Calculated properties

Compound  Space group  Case  Functional  Remark  Maximum zone-center phonon frequency (no LO-TO splitting) [cm⁻¹]  measured
wolframite-type NiMoO4  -  uniaxial [100] strain of +1.2%  PBEsol  not the ground state; without LO-TO splitting  782  unstrained NiMoO4 (P2/c): highest zone-centre phonon 852 cm⁻¹ (polycrystal, 295 K, Raman spectroscopy)
tetragonal RuNi4Al5  P4/mmm  -  MACE-MPA-0 (machine-learned potential)  without LO-TO splitting  354  -
orthorhombic Mg2GeO4  Imma  -  PET-OMat-S (machine-learned potential)  without LO-TO splitting  671  Mg2GeO4 (Fd-3m): highest zone-centre phonon 777 cm⁻¹ (powder, Raman)
trigonal Al3BN3Sb  P3m1  -  PBEsol  without LO-TO splitting  840  -
tetragonal Fr2AsOCl4F  I4mm  -2.4% [001] uniaxial strain, lateral dimensions fixed  PET-MAD-S 1.6 (machine-learned potential)  without LO-TO splitting  826  -
trigonal YTi2N3  P-3m1  lattice parameters set to YHf2N3 values  r2SCAN  without LO-TO splitting  466  -
monoclinic Zr3Pt6Fe2Co  C2/m  -  r2SCAN  doubtful: the result may have an error that comes from the set-up or the analysis; without LO-TO splitting  224  -
cubic TiNb  Fd-3m  -  r2SCAN  without LO-TO splitting  226  -
tetragonal Ba3Bi2O5Se  P4/mmm  lattice parameters set to Ba3In2O5Se values  r2SCAN  without LO-TO splitting  544  -
orthorhombic La2ZrScGe2  Immm  at 8 GPa  PBEsol  without LO-TO splitting  275  -
NiAs-type AlP  -  at 2 GPa  HSE12s  without LO-TO splitting  475  -
Ba2SrAl2As4  C2/m  -  PET-OMAD-S (machine-learned potential)  without LO-TO splitting  356  -
chalcopyrite BeSiN2  -  at 7.5 GPa  r2SCAN  without LO-TO splitting  930  -
MgYIr2Ga2  P-3m1  +1% biaxial strain in the (0001) plane  r2SCAN  without LO-TO splitting  293  -
BaPdSiGe2  I4mm  +2% biaxial strain in the (100) plane  HSE06  without LO-TO splitting  260  -
trigonal Nb2W3Mo4  P-3m1  (0001)-plane biaxial strain: +0.5%  r2SCAN  without LO-TO splitting  250  -
orthorhombic ScGaAl2N4  Cmmm  (100)-plane biaxial strain: +1%  PBEsol  without LO-TO splitting  719  -
TiSnPtSe6  P3m1  -  r²SCAN+D3(BJ)  without LO-TO splitting  279  -
rhombohedral BaSrS2O8  R-3  at 15 GPa  vdW-DF-cx  without LO-TO splitting  1125  -
V3Sb  Pm-3n  on the lattice of V3Ge  PET-OMat-S (machine-learned potential)  without LO-TO splitting  331  -
trigonal Ba3Sc2ZrO9  P-3m1  -  MACE-MPA-0 (machine-learned potential)  without LO-TO splitting  654  -
CsCdBiCl6  P312  on the lattice of TlCdBiCl6  PET-OMAD-S (machine-learned potential)  without LO-TO splitting  258  -
NiCrF6  R-3  on the lattice of NiMoF6  HSE06  without LO-TO splitting  653  -
tetragonal Ga3NSb2  I-4m2  lattice parameters set to In3NSb2 values  PBEsol  without LO-TO splitting  289  -